{"formula": "strontium niobium oxide Sr5Nb4O15", "sg": "P-3c1, no. 165", "lab value": "optical gap = 4.04 eV (at an unstated temperature, from the onset of diffuse reflectance, on a powder)", "xc": "B3LYP", "calculated band gap [eV]": 4.7}
{"formula": "Bi2I4O13", "sg": "P2_12_12_1, no. 19", "case": "at the r²SCAN equilibrium geometry", "xc": "LC-ωPBE", "calculated band gap [eV]": 9.6}